Simulation summary

Task: estimate the DFT-HSE06 result for BaGe3O4 [P-62c].
Answer: calculated bandgap 3.07 eV

Task: estimate the DFT-PBEsol result for PbCdSn4S6 [P2/m] (at 8 GPa).
Answer: calculated bandgap 0.00 eV

Q: What does DFT-HSE06 give for ZnCu2SiSSe3 [P1]?
A: The calculated bandgap is 2.21 eV.

In the lab, unstrained RuAl (Pm-3m) shows a band gap of 0 eV (metallic, no gap).
Task: estimate the HISS+SOC result for B2 ruthenium aluminide (+1.6% biaxial strain in the (110) plane, other dimensions held).
Answer: calculated bandgap 0.00 eV

Task: estimate the N12-SX result for PtS2F2 [C2/m].
Answer: calculated bandgap 0.00 eV

Task: estimate the DFT-HSE06 result for Ag2GeSTe2 [Cmc21] (+0.8% uniaxial strain along [100]).
Answer: calculated bandgap 0.69 eV

Task: estimate the DFT-PBEsol result for Ir8Si [I4/mmm] (on the lattice of Ni8Si).
Answer: calculated bandgap 0.00 eV

Q: What does rev-vdW-DF2 give for GaIr [P63/mmc]?
A: The calculated bandgap is 0.00 eV.